DFT results

According to PBEsol, β-NaS (external pressure of 2 GPa) has a mean electron effective mass of 0.47 electron masses.
At the PBEsol level, wurtzite MgSe (P63mc) (remark: without LO-TO splitting) shows a highest zone-center phonon frequency of 289 cm⁻¹.
According to r2SCAN, CdSn2O3 (#12) (uniaxially strained by -1.2% along [010]) has a mean electron effective mass of 0.42 electron masses.
In experiments on unstrained Cu2S (P43212), the volume is 15.02 Å³/atom (diffraction). According to LDA, Cu2S (#224) (biaxial ε_∥ = +3%, (001) plane) has a volume of 18.7 Å³ per atom.
According to PBEsol+D3(BJ), tetragonal LaOCl (#129) (biaxial ε_∥ = +4.5%, (100) plane) has a mean electron effective mass of 1.10 electron masses.
At the PBE+D3(BJ) level, SnSbCl (#156) shows a volume of 29.9 Å³ per atom.
According to r2SCAN, ordered Sc0.6In0.4N (#139) (remark: without LO-TO splitting) has a highest zone-center phonon frequency of 631 cm⁻¹.
At the LDA level, AgInCl4 (C2/m) shows a volume of 23.0 Å³ per atom.